Calculated properties

cubic NaRa$_2$O$_6$Br in Fm$\bar{3}$m, lattice fixed to that of NaRa$_2$O$_6$I
functional: DD-r²SCANH
theoretical energy gap: 3.71 eV

monoclinic VNi in P2$_1$/m, under uniaxial strain of +1.6% in the [010] direction, other dimensions fixed
functional: OFR2
theoretical energy gap: 0.00 eV

rhombohedral ordered Cd$_{0.5}$Zn$_{0.5}$Se in R3m, (0001) biaxial strain, ε = -2%
functional: mTASK
theoretical energy gap: 2.26 eV
experimental value: unstrained Cd0.5Zn0.5Se (alloy, F-43m): band gap = 2.1 eV (experimental value quoted from Adachi's 2009 compilation)

orthorhombic MgHg$_2$ZnTe$_4$ in Pmm2
functional: evGW@r²SCAN
theoretical energy gap: 1.22 eV

SiSe2F5 in C2/m, +1.5% shear strain between [100] and [010]
functional: HSE06+D3(BJ)
theoretical energy gap: 0.00 eV

α-cristobalite germanium dioxide in P4$_1$2$_1$2, (100) biaxial strain, ε = -1.5%
functional: revM06
theoretical energy gap: 7.64 eV
experimental value: unstrained GeO2 (rutile, P42/mnm): band gap = 4.6 eV (single crystal, spectroscopic ellipsometry)

La4Se3O4 in Amm2
functional: DFT-HSE06
theoretical energy gap: 2.21 eV
experimental value: band gap = 1.9 eV (powder, diffuse reflectance)

monoclinic Nb$_2$VWAl$_2$ in C2/m
functional: rVV10
theoretical energy gap: 0.00 eV

monoclinic Cd$_3$BiBr$_2$Cl in Pm
functional: DFT-HSE06
theoretical energy gap: 0.71 eV

tetragonal Ta$_2$Pd in I4/mcm, lattice fixed to that of Ta$_2$Ni
functional: optB86b-vdW
theoretical energy gap: 0.00 eV

TiPtCu in P4/nmm
functional: SG4
theoretical energy gap: 0.00 eV

tetragonal Ca$_4$O$_3$S in I$\bar{4}$2m, under an applied pressure of 12 GPa
functional: vdW-DF-cx
theoretical energy gap: 3.50 eV